Within DFT-HSE06, CaNiCu in Imma is found to have a calculated energy band gap of 0.00 eV.
BiLi3Te4 in Cmmm was studied in DFT-PBEsol, where its lowest ω_opt(Γ) (< 0 if imaginary) equals 35.92 cm^-1.
Al2RuTi in F-43m was studied in PET-MAD-S 1.6 (machine-learned potential), where its Hill shear modulus equals 60.05 GPa, its Young's modulus (Voigt–Reuss–Hill average) equals 160.6 GPa, its c11 equals 196.7 GPa, its c12 equals 147.6 GPa, its c44 equals 107.6 GPa and its VRH Poisson's ratio equals 0.337.
Within DFT-PBEsol, CsAgTe in P-6m2 is found to have a conduction-band effective mass of 0.08 m₀.
Within DFT-PBEsol, Al4GaAs5 in Imm2 is found to have a cell volume per atom of 22.8 Å³ per atom.
Cu4FeS4 in I-42m was studied in DFT-r2SCAN, where its lowest ω_opt(Γ) (< 0 if imaginary) equals 83.65 cm^-1.
Within DFT-r2SCAN, Ga2La4SiGe5 in C2 (remark: doubtful: the cell and its end members may not have kept one structure) is found to have a ΔE_mix vs. Imm2 La2GaSi3 and Imm2 La2GaGe3 of -0.777 meV per atom.
Hf2MgC in P63/mmc was studied in AM05+SOC, where its calculated energy band gap equals 0.00 eV.
Within DFT-r2SCAN, TiLu2MgO6 in R-3 is found to have a cell volume per atom of 11.4 Å³ per atom.
CdSn2O5 in Cmcm was studied in DFT-HSE06, where its enthalpy of formation equals -1.47 eV atom⁻¹.
Within DFT-HSE06, Zr3O in R-3c is found to have a calculated energy band gap of 0.00 eV.
Within r²SCAN+D3(BJ), AsP in P-3m1 (at a pressure of 2 GPa) is found to have a calculated energy band gap of 0.00 eV. As measured, AsP (alloy, Cmce) at ambient pressure has a band gap of 0.23 eV (FTIR absorption).
Within DFT-PBEsol, KCsF2 in R-3m is found to have an enthalpy of formation of -2.68 eV atom⁻¹.
Within DFT-r2SCAN, KAcSe2 in R-3m ((0001) in-plane biaxial strain of -3%) is found to have a cell volume per atom of 33.5 Å³ per atom.
Within DFT-PBEsol, KAuS in Cmcm is found to have a lowest ω_opt(Γ) (< 0 if imaginary) of 41.94 cm^-1.
scandium oxysulfide in P-3m1 (uniaxially strained by -4.5% along [0001], zero transverse strain) was studied in DFT-PBEsol, where its E_strained − E_unstrained equals 22.91 meV per atom and its tension-positive uniaxial stress equals -12.35 GPa.
Within HISS+SOC, TePCl in P3m1 is found to have a calculated energy band gap of 1.82 eV.
Within HSE12s, FeSi-type AlPd (applied [110]–[001] shear of +1.5%) is found to have a calculated energy band gap of 0.00 eV.
AlGaSr2 in R3m was studied in optB88-vdW, where its DOS within ~0.2 eV of EF equals 0.512 states/eV per atom, its Hill shear modulus equals 15.37 GPa, its Young's modulus (Voigt–Reuss–Hill average) equals 38.47 GPa, its c11 equals 68.17 GPa, its c12 equals 11.44 GPa and its c13 equals 9.82 GPa.
silicon dioxide in P21/c ((100) in-plane biaxial strain of -1.5%) was studied in MACE-MPA-0 (machine-learned potential) (remark: doubtful: the cells may differ in a second way, such as a distortion that only some of them made, so their differences needn't come from the stated change), where its E_strained − E_unstrained equals 2.382 meV per atom and its average of the two in-plane principal stresses (tension taken as positive) equals -0.244 GPa.
HfSrP2O8 in P-3m1 was studied in AM05+U, where its calculated direct band gap equals 4.322 eV.
SnAu2Ba in R-3m was studied in rev-vdW-DF2, where its cell volume per atom equals 28.6 Å³ per atom.
Au2V3 in I4/mmm was studied in PET-OMat-S (machine-learned potential), where its B0 equals 161 GPa.
IrNbMo2 in P42/mmc was studied in DFT-r2SCAN, where its cell volume per atom equals 15.9 Å³ per atom.
Within DFT-PBEsol, Nb3Ta4 in I4/mmm is found to have a lowest ω_opt(Γ) (< 0 if imaginary) of 44.12 cm^-1.
Ru2Al3 in P-3m1 (same cell size and shape as Al3Ni2) was studied in DFT-PBEsol (remark: without LO-TO splitting), where its top zone-centre optical mode equals 458 cm^-1.
Within revTPSS, Bi2Ir in Fm-3m is found to have a cell volume per atom of 24.5 Å³ per atom.
SnRhIrHf in I-4m2 was studied in PET-OMAD-S (machine-learned potential), where its B0 equals 200 GPa.
Within DFT-HSE06, TaSi in Pnma (remark: doubtful: it includes the strain energy of another functional's geometry) is found to have an enthalpy of formation of -0.47 eV atom⁻¹.
BeCa in Pmma was studied in mBEEF, where its DOS within ~0.4 eV of EF equals 0.654 states/eV per atom.
KRbCs2H4 in Cmmm was studied in DFT-r2SCAN (remark: doubtful), where its conduction-band effective mass equals 0.51 m₀.
Within sX-LDA, skutterudite iridium triantimonide ((111) in-plane biaxial strain of -1.6%) (remark: doubtful: the gap is so narrow that the bands may be crossed or inverted) is found to have a calculated direct band gap of 0.032 eV.